Computed values

SnSiGe₂ [R3m], under biaxial strain of -1% in the (101̄0) plane / PET-OMat-S (machine-learned potential) / atomic volume: 25 A^3/atom
GaAl₃N₄ [P3m1], uniaxial strain ε = +1.6% along [0001] / LDA / atomic volume: 11 A^3/atom
RbW2O6 [Fm-3m] / PBEsol / atomic volume: 13 A^3/atom
MgZnO₂ [P4̄m2], under biaxial strain of -1% in the (001) plane / rigid-ion Morse (force field) / atomic volume: 12 A^3/atom
Fe₂GaP [P2₁], under biaxial strain of +3% in the (001) plane / PBEsol / atomic volume: 12 A^3/atom
SrMn₄Ga₁₂ [Im3̄m] / PBE / atomic volume: 23 A^3/atom
Sc₂InAlN₄ [Cmmm], uniaxial strain ε = +2% along [100] / LAK / atomic volume: 11 A^3/atom
2H-InAs, under biaxial strain of -1.2% in the (112̄0) plane / LDA / atomic volume: 27 A^3/atom [lab value: unstrained InAs (F-43m): volume 27.79 Å³/atom (diffraction)]
Sr₂TiSnO₆ [Fm3̄m], under biaxial strain of +0.5% in the (110) plane / rigid-ion Morse (force field) / atomic volume: 13 A^3/atom
IrTe₂ [P3̄m1] / rVV10 / atomic volume: 26 A^3/atom [lab value: IrTe2 (C2): volume 23.77 Å³/atom (100 K, diffraction)]
KBiO2 [R-3m], at 5 GPa / r2SCAN / atomic volume: 16 A^3/atom [lab value: KBiO2 (C2/c) at ambient pressure: volume 18.92 Å³/atom (diffraction)]
AgZn₃ [P6̄m2], under biaxial strain of +2.4% in the (0001) plane / PET-OMAD-S (machine-learned potential) / atomic volume: 15 A^3/atom
KCdWNbO₆ [F4̄3m] / PBE / atomic volume: 13 A^3/atom
tetragonal BaTiO₃ [P4mm] / r2SCAN / atomic volume: 13 A^3/atom [lab value: volume 12.81 Å³/atom (298 K, diffraction)]
Ni₄PtGe [P6̄m2] / PBEsol / atomic volume: 12 A^3/atom
TaRuRhCo [Pmmm], at a pressure of 7.5 GPa / PBE / atomic volume: 14 A^3/atom